Computed values

DFT-r2SCAN predicts that CoSbS in Pbca has an atomic volume of 16.8 Å^3/atom. Experimentally, it has a volume of 16.90 Å³/atom (diffraction).

r²SCAN+rVV10 predicts that In2BiSe in I41/amd, tetragonal has an atomic volume of 27.4 Å^3/atom.